Computed values

Compound; Space group; System; Functional; Remark; Result; expt.
IrAsTe; Pca2_1, no. 29; -2.25% uniaxial strain along [010], other dimensions held; TASK; -; "hole mass (harmonic mean over directions) 0.315 m_e; median energy of the optical transitions 4.330 eV"; -
LaTiNi2Ge2; P-3m1, no. 164; -; SevenNet-l3i5 (machine-learned potential); -; volume 17.4 Å³ per atom; -
ScAgSe2; P-3m1, no. 164; +2.25% biaxial strain in the (10-10) plane; mBJ; -; hole mass (harmonic mean over directions) 0.352 m_e; -
DyNiAl2; Cmcm, no. 63; -; PBEsol; -; formation energy -0.62 eV per atom; -
AgSnGe2Te4; P2/m, no. 10; -; r2SCAN; -; formation energy -0.08 eV per atom; -
V7Mo2; C2/m, no. 12; +2.25% biaxial strain in the (100) plane; r2SCAN; -; volume 14.1 Å³ per atom; -
ZrSiTe (zirconium silicon telluride); -; two-dimensional (2D) nanosheet, +2% uniaxial strain along a shortest lattice vector; r2SCAN; without LO-TO splitting; highest zone-center phonon frequency 338 cm⁻¹; -
Hg2Zn5S7; I-4m2, no. 119; -3% biaxial strain in the (001) plane, other dimensions held; DD-PBE0; -; computed smallest direct gap 1.881 eV; -
C18H10Cl2O2S2; P-1, no. 2; -; HSE06+D3; -; "lattice constant a 3.954 Å; lattice constant b 8.844 Å; lattice constant c 11.22 Å; density 1.676 g/cm³; mean distance to the nearest neighbour 1.264 Å; shortest distance from O to its first shell of neighbours 1.224 Å"; a = 3.861, b = 8.825, c = 11.232 Å (single crystal, 130 K, single-crystal X-ray diffraction, on the paper's own axes)
Mg4La4Zn3CdIn4; P-43m, no. 215; -; r2SCAN; -; "lattice constant a 7.366 Å; density 5.904 g/cm³; mean distance to the nearest neighbour 3.166 Å"; -
Ga5AlN2As4; Cm; -; PET-OMAD-S (machine-learned potential); without LO-TO splitting; highest zone-center phonon frequency 538 cm⁻¹; -
TiTa2Mo; Fm-3m; -; HSE06; doubtful: it includes the strain energy of another functional's geometry; energy relative to the Immm structure 46.81 meV/atom; -